DFT results

We ran r²SCAN on MgPb3Se2Te2 (space group R3m) (biaxially strained by +1% in the (10-10) plane) and found that its a-axis length is 4.352 Å, its lattice parameter c is 43.88 Å, its theoretical density is 7.263 g/cm³, its average nearest-neighbour interatomic distance is 3.022 Å, its shortest Se nearest-neighbour distance is 2.798 Å and its longest Se bond length in the first coordination shell is 3.214 Å.
We ran WC on epsilon-tantalum nitride (space group P-62m) (biaxially strained by +1.6% in the (0001) plane) and found that its density of states within about 0.2 eV of the Fermi energy is 0.102 states/eV per atom, its strain energy Es is 12.49 meV per atom and its mean in-plane stress (negative in compression) is 10.66 GPa.
We ran r²SCAN on zinc-blende InP (space group F-43m) (+1% biaxial strain in the (110) plane) and found that its theoretical Eg is 0.9 eV. In experiments on unstrained InP (F-43m), the band gap is 1.42 eV (Varshni fit to 0 K).
When CuHfZn (space group Immm) is calculated with EV93, the density of states within about 0.2 eV of the Fermi energy is 0.742 states/eV per atom.
We ran HSE06 on Mg3Zn2O5 (space group C2/m) (-1.5% biaxial strain in the (010) plane) and found that its lowest optical-branch frequency at the BZ center (negative for an imaginary mode) is 145.2 1/cm.
We ran TM on AsIn4NP2 (space group P3m1) and found that its formation energy is 0.0 eV atom⁻¹.
When AsAuCs2 (space group Cmcm) (biaxially strained by -0.75% in the (001) plane) is calculated with HSE06, the theoretical smallest direct gap is 1.615 eV.
When platinum disulfide (space group R-3m) (biaxially strained by -1.2% in the (0001) plane) is calculated with evGW0@r2SCAN, the theoretical Eg is 1.4 eV. In the lab, unstrained PtS2 (P-3m1) shows a band gap of 0.7 eV (powder, quoted from Hulliger).
When ordered PbGe0.75Sn0.25 (space group R3m) is calculated with r²SCAN, the theoretical density is 7.228 g/cm³, the average nearest-neighbour interatomic distance is 2.699 Å, the a-axis length is 4.522 Å, the lattice parameter c is 45.36 Å and the average Pb-site bond length (4 nearest neighbors) is 2.866 Å.
We ran MACE-MPA-0 (machine-learned potential) on HfNSTi (space group R3m) (remark: without LO-TO splitting) and found that its highest Γ-point phonon frequency is 373 1/cm.
We ran PBEsol on As2BaPt2 (space group I4/mmm) and found that its density of states within about 0.2 eV of the Fermi energy is 0.479 states/eV per atom, its polycrystalline shear modulus in the Voigt-Reuss-Hill approximation is 42.07 GPa, its Young's modulus (Voigt–Reuss–Hill average) is 110.6 GPa, its stiffness matrix element C11 is 175.6 GPa, its stiffness matrix element C12 is 57.42 GPa and its stiffness matrix element C13 is 71.52 GPa.
When AuBr2K (space group P63/mmc) (cell parameters taken from KAuCl2) is calculated with HISS+SOC, the theoretical Eg is 4.9 eV.